* ordered In$_{0.25}$Ga$_{0.75}$P (space group P3m1, trigonal): PET-OMat-S (machine-learned potential) volume 22.2 Å³ per atom
* Cs3Rb5MnO6 (space group Cc): PBE+U volume 27.1 Å³ per atom
* fcc Au, biaxially strained by -0.75% in the (001) plane: EAM (force field) volume 16.9 Å³ per atom [experiment: unstrained Au (Fm-3m): volume 16.88 Å³/atom (293 K, diffraction)]
* WC-type VN (space group P-6m2, hexagonal): MACE-MPA-0 (machine-learned potential) volume 8.8 Å³ per atom [experiment: VN (Fm-3m): volume 8.82 Å³/atom (293 K, diffraction)]
* SnTi$_{2}$Pb$_{3}$O$_{9}$ (space group Pm, monoclinic), biaxially strained by +2% in the (001) plane: DFT (PBEsol) volume 13.2 Å³ per atom
* ordered Cd$_{0.5}$Zn$_{0.5}$Se (space group R-3m, rhombohedral): DFT (LDA) volume 19.9 Å³ per atom
* BaCaZr₂O₆ (space group Imm2, #44), ε_[100] = -0.75%, uniaxial: rigid-ion Morse (force field) volume 14.0 Å³ per atom
* beta-InSe (space group P6$_{3}$/mmc, hexagonal), biaxially strained by -4.5% in the (0001) plane: DFT (LDA) volume 26.3 Å³ per atom
* Co$_{2}$Fe$_{3}$V$_{3}$ (space group P-4m2, tetragonal): MACE-MPA-0 (machine-learned potential) volume 12.0 Å³ per atom
* SnGeSbGaS$_{5}$ (space group P3m1, trigonal): rVV10 volume 22.6 Å³ per atom
* AlGa$_{2}$Sc$_{3}$N$_{6}$ (space group Cm, monoclinic), under 16 GPa pressure: DFT (r2SCAN) volume 11.3 Å³ per atom
* SnHfO$_{4}$ (space group Cmmm, orthorhombic), biaxially strained by +0.5% in the (001) plane: PET-OMat-S (machine-learned potential) volume 12.8 Å³ per atom
* NiAs-type MoN (space group P6$_{3}$/mmc, hexagonal): DFT (r2SCAN) volume 10.1 Å³ per atom [experiment: MoN (P63mc): volume 10.01 Å³/atom (diffraction)]
* Al$_{4}$Ga$_{2}$Pt$_{6}$Eu (space group Immm, orthorhombic): PBE+U volume 16.9 Å³ per atom
* Ga3PAs2 (space group P3m1), P3m1 order with 17% unlike pairs: DFT (PBEsol) volume 21.8 Å³ per atom
* InGa$_{2}$N$_{3}$ (space group C2/m, monoclinic): SevenNet-0 (machine-learned potential) volume 11.2 Å³ per atom